Calculated properties

K4ZnP2 (R-3m), +1% biaxial strain in the (0001) plane by DFT (PBEsol) (remark: without LO-TO splitting) → highest phonon wavenumber at q = 0 (without LO–TO splitting) 413 cm⁻¹; vs experiment: unstrained K4ZnP2 (R-3m): highest zone-centre phonon = 415 cm⁻¹ (powder, far-infrared absorption)